DFT results

GGA-PBEsol predicts that Ga4AlSb5 (I-4m2) (remark: without LO-TO splitting) has a highest zone-center phonon frequency of 329 cm⁻¹.
BEEF-vdW predicts that monoclinic magnesium metastannate (P21/m, No. 11) (-2.4% uniaxial strain along [010], other dimensions held) (remark: without LO-TO splitting) has a highest zone-center phonon frequency of 694 cm⁻¹.
PET-MAD-S 1.6+D3(BJ) (machine-learned potential) gives Hf2S3Se (Pm) (-2.25% biaxial strain in the (100) plane) (remark: without LO-TO splitting) a highest zone-center phonon frequency of 330 cm⁻¹.
SevenNet-l3i5 (machine-learned potential) gives tetragonal Hf2RuN3 (I4/mmm, No. 139) (remark: without LO-TO splitting) a highest zone-center phonon frequency of 569 cm⁻¹.
PET-MAD-S 1.6 (machine-learned potential) gives rhombohedral CaHg4S3Te2 (R3m, No. 160) (remark: without LO-TO splitting) a highest zone-center phonon frequency of 268 cm⁻¹.
r²SCAN gives SnHgS2 (R3m) (remark: without LO-TO splitting) a highest zone-center phonon frequency of 286 cm⁻¹.
r²SCAN gives trigonal B4Al2PSb5 (P3m1, No. 156) (remark: without LO-TO splitting) a highest zone-center phonon frequency of 648 cm⁻¹.
HSE gives SiSn (P63mc) (+1% biaxial strain in the (0001) plane) (remark: without LO-TO splitting) a highest zone-center phonon frequency of 356 cm⁻¹.
HSE03 predicts that hexagonal Mg5Pd (P-62m, No. 189) (remark: without LO-TO splitting) has a highest zone-center phonon frequency of 300 cm⁻¹.
GGA-PBEsol predicts that monoclinic Ba2CdAl2O6 (C2/m, No. 12) (remark: without LO-TO splitting) has a highest zone-center phonon frequency of 900 cm⁻¹.
r²SCAN predicts that tetragonal cobalt thiogallate (I-4, No. 82) (remark: without LO-TO splitting) has a highest zone-center phonon frequency of 360 cm⁻¹.
GGA-PBEsol predicts that tetragonal AgNi2VS4 (P-42m, No. 111) (+2.4% uniaxial strain along [110], other dimensions held) (remark: without LO-TO splitting) has a highest zone-center phonon frequency of 445 cm⁻¹.
GGA-PBEsol gives rhombohedral In2Ga3SbAs4 (R3m, No. 160) (remark: without LO-TO splitting) a highest zone-center phonon frequency of 251 cm⁻¹.
GGA-PBEsol predicts that tetragonal HfTiGe2Te2 (P4mm, No. 99) (remark: without LO-TO splitting) has a highest zone-center phonon frequency of 273 cm⁻¹.
SevenNet-0 (machine-learned potential) gives rhombohedral indium antimonide (R-3m, No. 166) (remark: without LO-TO splitting) a highest zone-center phonon frequency of 49 cm⁻¹. In the lab, InSb (zincblende, F-43m) shows a highest zone-centre phonon of 179.6 cm⁻¹ (300 K, polarized micro-Raman).
r²SCAN predicts that rhombohedral MgCd5Se6 (R3, No. 146) (remark: without LO-TO splitting) has a highest zone-center phonon frequency of 272 cm⁻¹.